How well do first-principles methods describe C6H14Cl4CoN2 (P21/c)?

### Volume
| source | value | notes |
|---|---|---|
| measured | 10.79 Å³/atom | 120 K, diffraction |
| SevenNet-0+D3(BJ) (machine-learned potential) | 10.52 Å³/atom | calculated |
| r²SCAN+rVV10 | 10.35 Å³/atom | calculated |
| HSE06+D3 | 10.77 Å³/atom | calculated |
| rVV10 | 10.48 Å³/atom | calculated |
| r²SCAN+D3(BJ) | 10.44 Å³/atom | calculated |